Ca2SnO4 [Pbca] by HSE06 → V/N 13.5 Å^3/atom; vs expt.: Ca2SnO4 (Pbam): volume = 13.02 Å³/atom (diffraction)
scheelite-type calcium molybdenum oxide [I4_1/a, #88] by G₀W₀@r2SCAN → calculated G₀W₀ gap 5.67 eV; vs expt.: band gap = 4.76 eV (single crystal, optical absorption edge)
CaTiMo(AsO4)3 [R3c, #161] by r2SCAN+U → theoretical density 3.78 g/cm^3, E_hull (compound itself excluded from the hull) 51 meV/atom
AgMg2AlS4 (1 0 1) [I-42m, #121] by band alignment in G0W0 (on r2SCAN's bands) → quasiparticle ionisation energy (IE) from G_0W_0 7.30 eV, depth of the G0W0 conduction band minimum below the vacuum level at the most stable surface 3.19 eV
BeAl2SiN4 [I-42m, #121] by r2SCAN → theoretical density 3.25 g/cm^3, E_hull (compound itself excluded from the hull) 49 meV/atom, cohesive energy (E_coh) 5.82 eV per atom
(NO2)NbF6 [Cmmm] by evGW0 from r2SCAN → minimum vertical QP gap in eigenvalue-only self-consistent GW with fixed W (evGW0) 9.58 eV
Zr3InS (1 3 0) [Cmcm, #63] by the study of adsorption in HSE06 (starting from r2SCAN's structures) → ΔE_H* (HSE06) -1.16 eV
Gd3GaO6 (1 1 0) [Cmc2_1, #36] by r2SCAN → r2SCAN molecular adsorption energy of H2 -0.13 eV
SrZnB2O5 [C2, #5] by r2SCAN+rVV10 → B_0 73 GPa
Tl3InS2 [C2/m] by HSE06 → calculated band gap 0.00 eV
Gd2TiO5 [Pnma] by HSE06 → calculated band gap 5.14 eV
NbGaGe (0 1 0) [Cmcm, #63] by r2SCAN+rVV10 → workfunction 4.29 eV
Li3RhH4 [Cmcm] by r2SCAN → V/N 9.2 Å^3/atom
CaSnO3 [R-3], ion: Li, by: interstitial, directions: 1 by a learned potential (on structures that it relaxed and DFT didn't) → lithium interstitial migration energy along the most favorable pathway (machine-learning potential) 1.67 eV
CaNi [Cmcm, #63] by r2SCAN → B_0 47 GPa
Cd2FeI6 [P-31m] by r2SCAN+rVV10 → formation energy from the elements -0.57 eV per atom
rubidium tetracyanoplatinate(II) (Rb2Pt(CN)4) [Imma, #74] by r2SCAN+rVV10 → V/N 20.3 Å^3/atom; vs expt.: volume = 21.08 Å³/atom (diffraction)
La2SbTe3 [P-4m2, #115], V(Te)^{0}, Te-rich by r2SCAN+rVV10 → E_f 1.48 eV
Mg6PdIn3 [P4/mmm, #123], face: (0 0 1) by r2SCAN+rVV10 → weighted surface energy of the Wulff shape 0.79 J/m2, Wulff shape flatness 1.112, elongation of the crystal's equilibrium form 1, E_form (5 nm NP) -0.110 eV per atom, proportion of the equilibrium crystal habit covered by {001} faces 9 %
Cu2HgGeTe3S [Cm, #8] by HSE06 → calculated smallest valence-to-conduction band separation at the same k-point 0.49 eV
LaMg2Ni9 [R-3m, #166] by r2SCAN → current spin polarisation (positive for majority spin) 21 %, min. plasma freq. over all directions 2.74 eV, ω_p (maximum over directions) 3.20 eV, product of bulk resistivity and electron mean free path 16.3 10⁻¹⁶ Ω m², (ρλ)_min (best transport axis) 15.2 10⁻¹⁶ Ω m², highest ρλ among the transport axes 19.0 10⁻¹⁶ Ω m²
Sc5GeTe4 [I4/m] by r2SCAN+rVV10 → V/N 24.4 Å^3/atom
YCu9Sn2 (3 1 0) [P4/mbm, #127] by r2SCAN → surface formation energy 1.39 J/m2
CrP2O7 [P21] by r2SCAN+U → formation energy from the elements -2.30 eV per atom